GGA-PBE run on W2Mo (Fmmm) finished: length of lattice vector a = 3.176 Å, cell parameter along the b axis = 4.507 Å, c = 13.45 Å, mass density = 15.99 g/cm³, average nearest-neighbor distance = 2.745 Å, distance from tungsten to the closest atom in its first coordination shell = 2.745 Å
r²SCAN run on Ta3WN4 (Imm2), under biaxial strain of +2% in the (010) plane finished: length of lattice vector a = 2.989 Å, cell parameter along the b axis = 11.41 Å, c = 5.159 Å, mass density = 14.78 g/cm³, average nearest-neighbor distance = 2.230 Å, distance from tantalum to the closest atom in its first coordination shell = 2.224 Å
GGA-PBEsol run on SiO2 (Ima2), ε_[100] = +1.5%, uniaxial (remark: doubtful) finished: length of lattice vector a = 9.977 Å, cell parameter along the b axis = 8.538 Å, average Poisson strain = -0.694 %
r²SCAN run on LaAlO3 (I4/mcm) finished: length of lattice vector a = 5.349 Å, c = 7.603 Å, mass density = 6.532 g/cm³, average nearest-neighbor distance = 2.030 Å, distance from aluminum to the closest atom in its first coordination shell = 1.901 Å, d_max from Al to its first coordination shell = 1.901 Å [measured: LaAlO3 (pseudocubic perovskite, R-3c): density = 6.51 g/cm³ (single crystal, 298 K)]
GGA-PBEsol run on SbBiN2O (Cc) finished: length of lattice vector a = 10.77 Å, cell parameter along the b axis = 5.784 Å, c = 5.839 Å, mass density = 7.826 g/cm³, average nearest-neighbor distance = 2.111 Å, conventional-cell β = 119.0 degrees
rVV10 run on GeBi2Sb2Te7 (P3m1) finished: length of lattice vector a = 4.418 Å, c = 24.10 Å, mass density = 6.635 g/cm³, average nearest-neighbor distance = 3.095 Å
LDA run on wurtzite AlAs (P63mc), ε_[1-100] = -0.75%, uniaxial finished: length of lattice vector a = 3.962 Å, c = 6.555 Å, mass density = 3.778 g/cm³, average nearest-neighbor distance = 2.435 Å, distance from aluminum to the closest atom in its first coordination shell = 2.435 Å, d_max from Al to its first coordination shell = 2.451 Å [measured: unstrained AlAs (zincblende, F-43m): density = 3.7 g/cm³ (298 K)]
GGA-PBE run on LiCuMn2O4 (P-1), under biaxial strain of -3.6% in the (001) plane (remark: doubtful: the cells may differ in a second way, such as a distortion that only some of them made, so their differences needn't come from the stated change) finished: length of lattice vector a = 3.126 Å, cell parameter along the b axis = 5.050 Å, c = 5.666 Å, mass density = 4.576 g/cm³, average nearest-neighbor distance = 1.858 Å, distance from copper to the closest atom in its first coordination shell = 1.834 Å
GGA-PBEsol run on Ge3Si3N8 (P-6), ε_[0001] = +2%, uniaxial finished: length of lattice vector a = 7.802 Å, c = 3.054 Å, mass density = 4.272 g/cm³, average nearest-neighbor distance = 1.771 Å, distance from germanium to the closest atom in its first coordination shell = 1.829 Å, d_max from Ge to its first coordination shell = 1.856 Å
GGA-PBEsol run on Ba2LaAg5S6 (C2/m) finished: length of lattice vector a = 13.78 Å, cell parameter along the b axis = 4.224 Å, c = 11.03 Å, mass density = 5.939 g/cm³, average nearest-neighbor distance = 2.606 Å, conventional-cell β = 93.87 degrees [measured: a = 13.909, b = 4.229, c = 11.213 Å (single crystal, 115 K, single-crystal X-ray diffraction, on the paper's own axes)]
GGA-PBEsol run on Co3NiCu3Zn (P-6m2), at a pressure of 2 GPa finished: length of lattice vector a = 4.958 Å, c = 4.126 Å, mass density = 9.292 g/cm³, average nearest-neighbor distance = 2.456 Å, distance from copper to the closest atom in its first coordination shell = 2.447 Å, d_max from Cu to its first coordination shell = 2.521 Å
GGA-PBEsol run on SnGeSi6 (P-42m), at a pressure of 1.5 GPa finished: length of lattice vector a = 5.561 Å, c = 5.569 Å, mass density = 3.469 g/cm³, average nearest-neighbor distance = 2.387 Å, distance from silicon to the closest atom in its first coordination shell = 2.363 Å, d_max from Si to its first coordination shell = 2.516 Å